Calculated properties

formula & space group & method & calculated E$_{gap}$ [eV] & observed \\
\hline
Na2MgSnS4 & I-42m & HSE06 hybrid DFT & 2.85 & - \\
orthorhombic Ti$_4$Mo$_2$HgIn & Pmmm & r2SCAN meta-GGA & 0.00 & - \\
rhombohedral PBr$_3$ & R-3 & HSE06 hybrid DFT & 3.94 & - \\
orthorhombic BiSI & Pmmn & an optimally tuned hybrid with spin-orbit coupling & 1.55 & BiSI (Pnma): band gap = 1.5 eV (powder, room-temperature diffuse reflectance) \\
rhombohedral Li$_2$HCl$_3$ & R-3m & HSE06 hybrid DFT & 7.15 & - \\
ferroelectric orthorhombic HfO$_2$ & - & HSE06 hybrid DFT & 6.08 & HfO2 (phase not stated): band gap = 5.6 eV (approximate, gate dielectric) \\
tetragonal LuNiPH & P4/nmm & r2SCAN meta-GGA & 0.00 & - \\
tetragonal Sr$_2$Zn$_5$Si$_3$ & P4mm & r2SCAN meta-GGA & 0.00 & - \\